| crystal | symmetry | case | measured | functional | remark | result |
|---|---|---|---|---|---|---|
| ordered In0.25Ga0.75Se | P3m1 | - | - | PBE+D3(BJ) | - | formation enthalpy -0.53 eV/atom |
| ordered Ge0.5Sn0.5Se | Pma2 | - | - | vdW-DF-cx | doubtful: it includes the strain energy of another functional's geometry | formation enthalpy -0.39 eV/atom |
| BaHfZn2 | P4/mmm | +2% axial strain along [110] at fixed cross-section | - | PBEsol | - | wavenumber of the lowest-lying optical phonon at the Brillouin zone centre (negative if imaginary) 61.46 1/cm |
| Cr2CuS4Sc | P4/mmm | - | - | PBE | - | volume per atom 16.6 Å3/atom |
| BaCaYAsO6 | F-43m | - | - | PBEsol | - | orientationally averaged effective hole mass (harmonic average) 1.343 m_0 |
| CdCl2 | Fm-3m | - | CdCl2 (R-3m): band gap = 6.4 eV (single crystal, near-normal-incidence reflectance) | PBE | - | theoretical band-gap energy 1.56 eV |
| Co2Fe2Ni3Pt | Pmm2 | uniaxially strained by -1.6% along [100] | - | PBE | - | volume per atom 11.8 Å3/atom |
| CuLa2RuSb4 | P-4m2 | - | - | PBEsol | - | DOS near EF (about ±0.2 eV) 0.736 states/eV per atom; largest atomic spin magnetic moment 0.000 μ_B |
| fergusonite LuO4Ta | C2/c | - | LuO4Ta (M'-type fergusonite, P2/a, P2/c): static permittivity = 16.2 (ceramic, 300 K, infrared reflectivity fit) | PBEsol | - | ε(0) 19.6 |
| MgO3Zn2 | C2/m | uniaxially strained by +1.6% along [100] | - | LDA | - | orientationally averaged effective hole mass (harmonic average) 1.193 m_0; elastic strain energy 1.730 meV atom⁻¹; uniaxial tensile stress (negative in compression) 3.637 GPa |
| Cd4SSeTe2 | Pm | (001)-plane biaxial strain: +3%, cell clamped out of plane | - | optB88-vdW | - | theoretical band-gap energy 0.00 eV |
| PtAs2 | Pnnm | - | PtAs2 (sperrylite, Pa-3): density = 10.58 g/cm³ (natural crystal) | PBEsol | - | calculated density 10.31 g/cm3; mean nearest-neighbor separation 2.457 angstrom; a 4.791 angstrom; b 6.006 angstrom; unit-cell edge length c 3.863 angstrom; average Pt-site bond length (6 nearest neighbors) 2.494 angstrom |
| AlAs4B4Sb | Cm | - | - | PBE | doubtful | CBM effective mass 0.52 m_0 |
| ordered PbS0.25Se0.75 | Pmm2 | - | - | PBE | doubtful: the gap is so narrow that the bands may be inverted | orientationally averaged effective hole mass (harmonic average) 0.117 m_0 |
| ordered Ga0.25Al0.75P | Cm | constrained to the GaAl3As4 lattice | - | PBEsol | without LO-TO splitting | highest Γ-point phonon frequency 377 1/cm |
| ordered Al0.75In0.25N | Pm-3m | uniaxially strained by -3% along [110] | - | PBE | - | theoretical minimum direct band gap 3.419 eV |
| TiS | P63/mmc | - | - | MS2 | - | DOS near EF (about ±0.2 eV) 0.554 states/eV per atom; average vF 2.721 10⁵ m/s |
| AsIn8N7 | R3 | - | - | GFN1-xTB (tight binding) | doubtful: it relaxed to a cell whose proportions differ from the given one's by over 8% | B0 72 GPa |
| BInN2 | P-62m | - | - | LDA | doubtful | orientationally averaged effective hole mass (harmonic average) 0.676 m_0 |
| SSeSn | Cc | uniaxially strained by +0.8% along [010] | - | PBE | - | orientationally averaged effective hole mass (harmonic average) 0.958 m_0 |
| Cr3NiO6 | R3 | - | - | PBE | not the ground state | volume per atom 9.8 Å3/atom |
| O8Si3Ti | C2/m | - | - | HSE06 | - | theoretical band-gap energy 3.50 eV |
| ordered VS0.5Se1.5 | P3m1 | - | - | HSE03 | - | theoretical band-gap energy 0.00 eV |
| Al2LaO6Y | I-42m | (100)-plane biaxial strain: +3%, cell clamped out of plane | - | PBEsol | - | orientationally averaged effective hole mass (harmonic average) 0.964 m_0; elastic strain energy 27.70 meV atom⁻¹; average of the two in-plane principal stresses (tension taken as positive) 13.22 GPa |